DFT results

Calculations on cubic perovskite PbSnO3 (Pm-3m) with MACE-MPA-0 (machine-learned potential) yield a volume of 14.0 Å3/atom. In experiments on PbSnO3 (Fd-3m), the volume is 15.39 Å³/atom (diffraction).
Calculations on a chlorine-for-sulfur substitution (next to 3 Mo) in tungsten molybdenum sulfide WMoS4 (P-6m2, No. 187) (with 6.25% chlorine) with rev-vdW-DF2 yield a calculated width of the largest electronic gap close to EF of 0.536 eV and a calculated electronic gap between occupied and empty levels of 0.000 eV. When undoped WMoS4 (alloy, P63/mmc) is measured, the band gap is 1.4 eV (photoluminescence at ambient conditions).
Calculations on SiGe3C4 (P-43m, No. 215) with r2SCAN yield a volume of 11.6 Å3/atom.
Calculations on a (1 1 0)-oriented surface of niobium phosphide NbP (I41md, No. 109) (7.0-Å-thick slab) with LDA yield an average nearest-neighbour interatomic distance of 2.436 Å, a height difference between the highest and lowest nuclei in the film of 5.910 Å and a shortest nearest-neighbor distance of 2.366 Å.
With PBE+D3(BJ), we obtain for a sheet of BiSb3Se3Te3 (Pm) (3 layers) (remark: doubtful) an ionization potential of 4.40 eV.
Calculations on BaPbLaPO6 (F-43m, No. 216) with PBEsol yield an enthalpy of formation of -2.46 eV per atom.
Calculations on diamond (C) with rVV10 yield a calculated electronic band gap of 4.27 eV. In experiments on C (Fd-3m), the band gap is 5.45 eV (diamond, undoped).
Calculations on the delta-AuSn(10-10) surface (P63/mmc, No. 194) (15.0-Å-thick slab) with SevenNet-l3i5 (machine-learned potential) yield a surface energy σ of 0.33 J/m².